First-principles data

At the HISS level, rhombohedral ordered Cd0.5Hg0.5S (space group R3m) (under 6 GPa) shows a minimum optical phonon frequency ω_min at the Γ point (imaginary modes negative) of 18.90 cm^-1. According to PBEsol, Zr2CoNi (space group P21/m) (at 12 GPa) (remark: without LO-TO splitting) has a maximum zone-center phonon frequency (no LO-TO splitting) of 258 cm^-1. At the PET-OMat-S (machine-learned potential) level, LaCo2GeSi (space group I4mm) shows a V/N of 17 A^3/atom. According to CAM-B3LYP, BeAg2SnTe4 (space group I-4) has a V/N of 31 A^3/atom. At the r2SCAN level, cubic potassium hafnium niobium oxide (K2HfNbO6) (space group Fm-3m) shows a length of lattice vector a of 8.129 Å, a D_calc of 5.509 g/cm^3 and a mean nearest-neighbor separation of 2.176 Å. At the r2SCAN level, Ti2MoPt (space group Fm-3m) (on the lattice of Hf2MoPt) shows a computed E_g of 0.0 eV. According to PBEsol, tetragonal intermetallic PtAu4 (space group I4/m) (+1.5% biaxial strain parallel to (100), zero out-of-plane strain) has a minimum optical phonon frequency ω_min at the Γ point (imaginary modes negative) of 74.84 cm^-1. According to PBEsol, CaIrCuSi2 (space group I-4m2) has a density of states within about 0.2 eV of the Fermi energy of 0.423 states/eV per atom, an arithmetic mean of the Voigt and Reuss shear moduli of 56.80 GPa, an E_VRH of 148.2 GPa, an elastic stiffness constant C11 of 200.8 GPa, an elastic stiffness constant C12 of 75.74 GPa and an elastic stiffness constant C13 of 94.07 GPa. According to PBEsol, NbCd2 (space group P6/mmm) has a (ρλ)_avg over directions of 11.21 10⁻¹⁶ Ω m², an in-plane ρλ product of 16.03 10⁻¹⁶ Ω m², a ρλ along the c-axis of 7.003 10⁻¹⁶ Ω m², a Poisson's ratio (Voigt–Reuss–Hill average) of 0.324, a longitudinal wave speed c_L in a polycrystal of 4.429 km s⁻¹ and a v_t (polycrystal) of 2.258 km s⁻¹. In experiments on PdSe2 (Pbca), the volume is 21.20 Å³/atom (diffraction). At the LDA level, 1T-PdSe2 (space group P-3m1) shows a V/N of 19 A^3/atom. According to MACE-MPA-0 (machine-learned potential), tetragonal ordered CoPt4Zn0.5Cd0.5 (space group I4/mmm) has a minimum optical phonon frequency ω_min at the Γ point (imaginary modes negative) of 54.16 cm^-1. According to r2SCAN, rhombohedral BaSb2As2O11 (space group R-3m) has a minimum optical phonon frequency ω_min at the Γ point (imaginary modes negative) of -186.7 cm^-1. According to DD-PBE0, tetragonal BiGaO2S (space group P4mm) has a computed E_g of 2.3 eV. At the rMS-RPBEl level, MgPd5 (space group Cmmm) (+2.4% biaxial strain in the (001) plane, other dimensions held) shows a density of states within about 0.2 eV of the Fermi energy of 1.060 states/eV per atom, a strain energy per atom of 16.66 meV/atom and an average in-plane stress (tensile positive) of 6.884 GPa. According to PBEsol, hexagonal Zr4ZnSiC2 (space group P-6m2) has a bulk modulus of 136 GPa. At the PBEsol level, tetragonal intermetallic Ti5Pt3 (space group P-4m2) shows a formation energy per atom of -0.8 eV/atom.